First-principles data

Within r²SCAN+rVV10, Cd replacing Pd in L12 Pt3Pd (with 25% cadmium) (remark: doubtful) is found to have a mean density of states in a window of roughly ±0.4 eV centred on EF of 1.246 states/eV per atom.
a Hg2CdSTe2(11-20) slab (P3m1) (9.1 Å thick film) was studied in GGA-PBE, where its average distance from each atom to its closest neighbor equals 2.677 angstrom, its film thickness measured between the outermost atomic centers equals 7.671 angstrom and its minimum nearest-neighbour distance equals 2.523 angstrom.
Within PBE+D3(BJ), alpha-ZrNBr (remark: doubtful) is found to have a CBM effective mass of 0.47 m₀.
ZnCdSiS4 (Imma) was studied in GGA-PBE, where its heat of formation equals -0.5 eV atom⁻¹.
Within PET-OMAD-S (machine-learned potential), InGa5Al3Sb3As6 (P31m) is found to have a volume of 25 Å³/atom.
Within GGA-PBEsol, GaYO3 (R3c) (remark: doubtful: it includes the strain energy of another functional's geometry) is found to have a ΔH_mix relative to Y2O3 (R-3c) and Ga2O3 (R-3c) of 4.921 meV atom⁻¹.
Within MEAM (force field), the (10-10) surface of L11 CoPt (R-3m) (5.5 Å film) is found to have a specific surface energy of 2.4 J/m2.
Sn replacing Ga in Ga4AsN3 (P-43m) (substituted fraction x = 1/16) was studied in mBJ (remark: doubtful), where its calculated largest Eg near the Fermi energy equals 0.261 eV.
Vanadium replacing Se in MgSeO4 (Cmcm) (substituted fraction x = 1/6) was studied in GGA-PBE, where its cell parameter a equals 5.508 angstrom, its b equals 8.374 angstrom, its length of lattice vector c equals 6.674 angstrom, its doped-site bond distance d_avg, averaged over the 4 nearest neighbours equals 1.721 angstrom and its relative change in mean atomic volume equals 0.490 %.
Within HSE, the (110) surface of Ge2N2O (Imm2) (11.8 Å film) is found to have an E_vac − E_VBM of 7.7 eV.
Within r²SCAN, SnSSe (Imma) is found to have a calculated largest Eg near the Fermi energy of 0.735 eV and a calculated energy gap between occupied and unoccupied states of 0.735 eV. In the lab, SnSSe (alloy, P-3m1) shows a band gap of 1.59 eV (nanostructure, diffuse reflectance).
Within LDA, the (11-20) surface of Cu2InGaO4 (P-3m1) (7.8 Å film) (remark: doubtful: it includes the strain energy of another functional's geometry) is found to have a specific surface energy of 1.0 J/m2.
a Ga3SbAs2(11-20) slab (P3m1) (8.4 Å thick film) was studied in GGA-PBE, where its E_vac − E_VBM equals 4.8 eV.
The (11-20) surface of AlB2-type LuB2 (P6/mmm) (9.6 Å film) was studied in GGA-PBEsol (remark: doubtful), where its mean density of states in a window of roughly ±0.2 eV centred on EF equals 0.409 states/eV per atom.
Within PET-OMAD-S (machine-learned potential), a sheet of InSb3Te6 (Cm) (1 layer) (remark: doubtful: it includes the strain energy of another functional's geometry) is found to have a heat of formation of -0.1 eV atom⁻¹.
Within LDA, a CoMn(11-20) slab (P-6m2) (8.5 Å thick film) (remark: doubtful) is found to have a work function of 4.1 eV.
A neutral missing Zn atom in ordered Mg0.5Zn0.5O (Pmn21) (+0.8% equibiaxial strain in (001) ∥ {0001}_hex, supercell size: 32 atoms) was studied in GGA-PBEsol, where its net magnetic moment of the simulation cell (spin only) equals 2 Bohr magnetons and its maximum spin magnetic moment on a single atom equals 0.283 Bohr magnetons.
Within r²SCAN, P replacing S in lautite (CuAsS) (substituted fraction x = 1/8) is found to have a mean density of states in a window of roughly ±0.4 eV centred on EF of 0.147 states/eV per atom.
Within MACE-MPA-0 (machine-learned potential), Pb5S3SeTe (R3m) is found to have a heat of formation of -0.5 eV atom⁻¹.
Within r²SCAN, an InBNP(11-20) slab (P3m1) (6.8 Å thick film) is found to have an E_vac − E_VBM of 5.0 eV.
ordered Mg0.8Cd0.2O (Immm) was studied in GGA-PBEsol, where its volume equals 10 Å³/atom.
a ZnSiN2(11-20) slab (R-3m) (5.7 Å thick film) was studied in GGA-PBE, where its specific surface energy equals 1.2 J/m2.
Within LDA, a Cd3F2Br4(100) slab (I4/mmm) (15.8 Å thick film) is found to have an electron affinity χ of 5.2 eV.
Within r²SCAN+D3(BJ), a sheet of SnSiS2Se2 (Pm) (2 layers) is found to have a calculated minimum direct energy gap of 0.874 eV.